DFT results

compound  space group  system  experiment  functional  remark  result
Ag2SiSe3  Cmc21  B on Si's site  -  the study of a defect (r2SCAN+rVV10, against HSE06's band edges)  -  defect's formation energy in mid-gap, under the growth that favours it -0.03 eV
Au7Sb  Fm-3m  (331) surface  -  r²SCAN  -  surface energy 0.58 J/m²
Cu24RhTi3Mo4Se32  I-42m, no. 121  -  -  r²SCAN  -  energy of formation -0.47 eV per atom
CaAu2Si  P21/c, no. 14  -  -  r²SCAN  -  volume 19.6 Å³ per atom
Ca8ZrTi7Te8O48  P312, no. 149  -  -  r2SCANh  -  calculated band gap 4.05 eV
Zr5Sb4(10-10) surface  P63/mcm, no. 193  -  -  RPBE  -  adsorption energy of H by RPBE -1.11 eV
ZrB(0001) surface  R-3m, no. 166  -  -  r2SCAN+rVV10  -  surface energy 1.97 J/m²
BiGaTeO6(0001) surface  P-31c, no. 163  -  -  r2SCAN+rVV10  -  surface energy 0.95 J/m²
LiZnGe  P-6m2, no. 187  -  -  r²SCAN  -  energy of formation -0.27 eV per atom
Ga2SiS  I-42d, no. 122  -  -  r2SCAN+rVV10  -  calculated band gap 1.69 eV
Gd2HgO4  C2/m, no. 12  -  -  r²SCAN  -  bulk modulus 116 GPa
MgHf5N5(010) surface  C2/m, no. 12  -  -  r²SCAN  -  surface energy 1.68 J/m²
Ag2ZnGeTe4  I-42m, no. 121  elements: metals  -  r²SCAN  -  energy of the cheapest swap of two unlike atoms -0.04 eV
Th2Tl(112) surface  I4/mcm, no. 140  -  -  r²SCAN  -  work function 3.40 eV
BeAl2SiN4  Pc, no. 7  -  -  HSE  -  energy of formation -1.39 eV per atom
HfZr3(20-21) surface  P6/mmm, no. 191  -  -  r²SCAN  -  work function 3.83 eV
MgP2  P41212, no. 92  -  -  r²SCAN  -  shear modulus 25 GPa; Young's modulus 65 GPa
SrPbGeO5  P-1, no. 2  -  -  r²SCAN  -  volume 14.4 Å³ per atom
VP2O7  C2/c, no. 15  -  -  r2SCAN+U  the magnetic order is undecided  largest atomic moment 0.72 μB; magnetisation 0.00 T; lead of parallel spins over the best other order 0.0 meV per magnetic atom
ZnAs2  P-3m1, no. 164  -  ZnAs2 (P21/c): volume 23.29 Å³/atom (diffraction)  r2SCAN+rVV10  -  volume 18.6 Å³ per atom
Gd(SO4)F  P21/c, no. 14  -  -  r²SCAN  -  shear modulus 40 GPa; Young's modulus 107 GPa
ErSF  P4/nmm, no. 129  -  -  r2SCAN+rVV10  4f moments left out  net moment 0.00 μB per atom
SrMg5Al2(121) surface  Immm, no. 71  -  -  r²SCAN  -  work function 3.72 eV
W17O47  P2/m  -  -  r2SCAN+U  -  calculated band gap 0.00 eV
Sr2Bi2Se5(100) surface  Pnma, no. 62  -  -  r2SCAN+rVV10  -  surface energy 0.41 J/m²
Cu2RuO5  I4mm, no. 107  -  -  r2SCAN+U+rVV10  -  shear modulus 25 GPa; Young's modulus 62 GPa
Ca3Al2O6  P1, no. 1  -  -  HSE  -  calculated least direct gap 5.75 eV
MgTi4N5  Immm, no. 71  -  -  r²SCAN  -  net moment 0.00 μB per atom
SrZrGeO5  C2/c, no. 15  -  -  HSE  -  volume 14.2 Å³ per atom
(NO2)8TaSb7F48  Immm, no. 71  -  -  optB86b-vdW  -  density 3.48 g/cm³; energy above competing phases -8 meV/atom
NaNd(CO3)2  Pmc21, no. 26  -  -  G0W0 with the Bethe-Salpeter equation (from r2SCAN)  4f levels left out  calculated optical gap by G0W0 and the Bethe-Salpeter equation 5.89 eV; energy of the lowest direct exciton by G0W0 and the Bethe-Salpeter equation 5.91 eV; calculated binding energy of the exciton that the optical gap counts 1.46 eV
La2Cu5Ga3  Pm  (013) surface  -  r²SCAN  -  surface energy 1.12 J/m²